Calculated properties

When orthorhombic LaTi₂PdRh (space group Fmm2) is calculated with HSE06, the near-Fermi-level density of states (DOS, window half-width ≈ 0.4 eV) is 0.693 states/eV per atom and the ΔE_mix vs. I4/mmm LaTi₂Rh₂ and I4/mmm LaTi₂Pd₂ is -16.83 meV atom⁻¹.
When AlB2-type yttrium diboride is calculated with LDA, the near-Fermi-level density of states (DOS, window half-width ≈ 0.4 eV) is 0.361 states/eV per atom.
When orthorhombic NbPt₂ (space group Immm) (biaxially strained by +0.8% in the (001) plane) is calculated with PBEsol, the volume is 16 Å^3/atom. When unstrained NbPt2 (Immm) is measured, the volume is 15.60 Å³/atom (diffraction).
When rhombohedral Sc₂SiTe (space group R-3m) is calculated with PET-OMat-S (machine-learned potential) (remark: without LO-TO splitting), the highest-frequency Γ mode without LO–TO splitting is 305 cm^-1.
We ran WC on monoclinic In₃AlAs₂SbP (space group Cm) (remark: doubtful: it includes the strain energy of another functional's geometry) and found that its ΔE_mix vs. Cmm2 In₃AlAs₂Sb₂ and Cmm2 In₃AlAs₂P₂ is 14.81 meV atom⁻¹.
When tetragonal LiSr₂AgO₄ (space group P4/mmm) is calculated with HSE06, the frequency of the lowest Γ-point optical mode (negative values denote imaginary frequencies) is 95.76 cm^-1.
When Li2CsCl3 (space group Immm) is calculated with r²SCAN, the theoretical band gap Eg is 6.2 eV.
We ran WC on orthorhombic Mg₂ZnO₃ (space group Immm) and found that its theoretical band gap Eg is 1.3 eV.
When InGaAl2Sb4 (space group Pmm2) is calculated with vdW-DF-cx, the harmonic average of the effective mass of holes over crystal directions is 0.085 mₑ.
We ran PET-MAD-S 1.6 (machine-learned potential) on CsCl-type iron monosilicide (biaxially strained by +2% in the (111) plane) (remark: without LO-TO splitting) and found that its highest-frequency Γ mode without LO–TO splitting is 365 cm^-1. Experimentally, unstrained FeSi (cubic B20, P213) has a highest zone-centre phonon of 454 cm⁻¹ (single crystal, 4 K, far-infrared reflectivity).
When hexagonal AuSn (space group P6/mmm) is calculated with HSE06 (remark: doubtful: it relaxed to a cell whose proportions differ from the given one's by over 8%), the frequency of the lowest Γ-point optical mode (negative values denote imaginary frequencies) is -58.45 cm^-1.
We ran r²SCAN on tetragonal NaGaGeO₄ (space group I-4) and found that its lattice parameter along the a axis is 5.097 Å, its c-axis length is 7.690 Å, its theoretical density is 3.813 g/cm³ and its mean nearest-neighbour distance is 1.856 Å.
We ran PBEsol on tetragonal LiCa₂NTe (space group P4/mmm) and found that its E_f is -1.2 eV/atom.
We ran r²SCAN on cubic Mo₃Pb (space group Pm-3n) and found that its near-Fermi-level density of states (DOS, window half-width ≈ 0.2 eV) is 0.612 states/eV per atom, its isotropic shear modulus μ (Hill approximation) is 91.54 GPa, its aggregate Young's modulus Y (VRH) is 241.0 GPa, its elastic stiffness constant C11 is 376.5 GPa, its elastic stiffness constant C12 is 139.9 GPa and its elastic stiffness constant C44 is 77.04 GPa.
We ran TM on hexagonal Nb₄N₂PAs (space group P-6m2) and found that its volume is 14 Å^3/atom.
When Mo2RhCo (space group Pmmm) is calculated with PBEsol, the E_f is -0.1 eV/atom.